Simulation summary

crystal  space group  case  method  volume per atom [Å3/atom]  observed
Ba2 Ir1 O6  #225  -  MACE-MPA-0 (machine-learned potential)  16.2  -
Fe1 Nb2 Pt1 Sn2  #122  -1.5% equibiaxial strain in (100)  GGA-PBEsol  18.3  -
PtAu4  I4/m  +0.75% biaxial strain in the (100) plane  GGA-PBEsol  16.6  -
Al1 B3 Ga1 N5  #160  20 GPa  PET-OMAD-S (machine-learned potential)  7.3  -
Ga1 In1 O7 Zn4  #194  -3.6% equibiaxial strain in (11-20)  GGA-PBEsol  11.4  -
Al2 At2 Se1 Te1  #2  -  rVV10  35.8  -
AlTaO4 (aluminum tantalate)  #65  -  SG4  10.3  AlTaO4 (C2/m): volume = 11.73 Å³/atom (diffraction)
K2 Sc1 Te4 Y1  #10  -  LDA  31.5  -
Au1 O1 S1 Y1  #67  -  GGA-PBEsol  17.1  -
NiS  Fm-3m  -  r²SCAN  13.0  NiS (R3m): volume = 14.02 Å³/atom (diffraction)
Li2 Ru1 Sc3  #123  -  r²SCAN+rVV10  20.5  -
SnGe2N4  Imma  +0.5% biaxial strain in the (010) plane  GGA-PBEsol  11.1  -